## cubic SrNaAs [F-43m, #216], (110)-oriented surface, 10.1-Å-thick slab
HISS+SOC results
calculated band gap: 1.6 eV

## rhombohedral In4Ag2PdBa [R-3m, #166], (10-10)-oriented surface, 4.0-Å-thick slab
BLYP results
WF: 3.1 eV

## TaMo5 [P-3m1], (11-20) surface, 8.9 Å film
DFT-PBEsol results
surface energy σ: 3.1 J/m²

## Sc7Ge2Te2 [Imm2], neutral Ge interstitial, 33-atom cell, from the pure elements
hybrid DFT (HSE06) results
remark: doubtful: it includes the strain energy of another functional's geometry
defect formation enthalpy ΔHf: -0.2 eV

## triclinic MnAs2F12 [P-1, #2]
rVV10 results
polycrystalline shear modulus in the Voigt-Reuss-Hill approximation: 12.81 GPa
polycrystalline Young's modulus (Hill): 32.00 GPa
maximum site-projected spin moment: 4.340 μ_B
ν (Hill average): 0.249

## tetragonal InPt2Ti2Sb [I-42d, #122], neutral antisite Ti on the Pt sublattice (Ti_Pt), cell size N_atoms = 24
HSE12s results
remark: doubtful: the moment doesn't fit the electron count, so bands are partly filled on this k-mesh
calculated E_LUMO − E_HOMO: 0.000 eV
total spin magnetic moment of the cell: 4.25 μ_B
maximum site-projected spin moment: 1.260 μ_B

## hexagonal RhTiP [P-62m, #189], (10-10)-oriented surface, 16.2-Å-thick slab
HSEsol results
remark: doubtful: it includes the strain energy of another functional's geometry
surface energy σ: 2.7 J/m²

## Nb2Ta5, film with its surfaces parallel to the (101) planes, t_film ≈ 10 Å, surface ∥ parent {710}_cubic, outermost Ta → V
DFT (r2SCAN) results
calculated band gap: 0.0 eV

## hexagonal BiSnPt2 [P-6m2, #187], (11-20)-oriented surface, 6.4-Å-thick slab
hybrid DFT (HSE06) results
WF: 4.5 eV

## trigonal Ru2Ba3NaO9 [P-3m1, #164], neutral C interstitial (C_i), cell size N_atoms = 30
hybrid DFT (HSE06) results
electronic density of states near the Fermi level (within about 0.4 eV): 0.234 states/eV per atom

## Ag3VTe4 [P-43m], Bi substituting for Te, 1 in 16
MS0 results
remark: doubtful: it includes the strain energy of another functional's geometry
ΔE_sub: 1.4 eV

## orthorhombic lithium peroxide [Pnma, #62], (001)-oriented surface, 6.2-Å-thick slab
DFT (r2SCAN) results
IP: 4.1 eV

## monoclinic TiPb3O5 [P21, #4]
hybrid DFT (HSE06) results
lattice parameter a: 5.548 Å
lattice constant b: 10.71 Å
c-axis lattice parameter: 5.716 Å
conventional-cell β: 94.11 degrees

## tetragonal WZr2Si2 [P4/mbm, #127], neutral missing W atom (v_W), cell size N_atoms = 30
MS-B86bl results
electronic density of states near the Fermi level (within about 0.4 eV): 0.401 states/eV per atom

## tetragonal Ga6CoBa [P4/mmm, #123], Ni-for-Co substitution (Ni_Co), 1 out of 4
SevenNet-l3i5 (machine-learned potential) results
ΔE_sub: -0.3 eV

## tetragonal thulium vanadate [I41/amd, #141], (100)-oriented surface, 3.5-Å-thick slab
hybrid DFT (HSE06) results
calculated band gap: 4.8 eV
experimental value: bulk TmVO4 (I41/amd): band gap = 3.7 eV (optical measurement)

## tetragonal Al2NiFe [P4/mmm, #123], Au-for-Ni substitution (Au_Ni), 1 out of 8
vdW-DF-cx results
remark: doubtful: it includes the strain energy of another functional's geometry
ΔE_sub: 0.9 eV

## rhombohedral SnGe3Si2N8 [R-3m, #166], Sb-for-Si substitution (Sb_Si), 1 out of 4
MACE-MPA-0 (machine-learned potential) results
ΔE_sub: 4.1 eV

## Y8GaTe4S3 [R-3m], P substituting for Te (site 1 of 2), 1 in 8
r2SCAN+SOC results
electronic density of states near the Fermi level (within about 0.4 eV): 0.359 states/eV per atom

## triclinic ZnZr6N [P-1, #2], Bi-for-Zr substitution (Bi_Zr) (13-fold site), 1 out of 18
optB88-vdW results
remark: doubtful: it includes the strain energy of another functional's geometry
ΔE_sub: 0.4 eV

## Hf2Se3Te [P3m1]
HSE06+D3(BJ) results
electronic density of states near the Fermi level (within about 0.4 eV): 0.104 states/eV per atom

## trigonal Ga2Cu6CdMg3 [P3m1, #156]
hybrid DFT (HSE06) results
electronic density of states near the Fermi level (within about 0.4 eV): 0.186 states/eV per atom

## K2TlCl3 [Immm]
hybrid DFT (HSE06) results
lattice parameter a: 4.523 Å
lattice constant b: 6.399 Å
c-axis lattice parameter: 13.61 Å
mass density: 3.279 g/cc
average distance from each atom to its closest neighbor: 3.175 Å
mean separation ⟨d⟩ between thallium and its 6 closest neighbors: 3.236 Å

## hexagonal IrTiGe [P-6m2, #187]
DFT-PBEsol results
atomic volume: 15 Å3/atom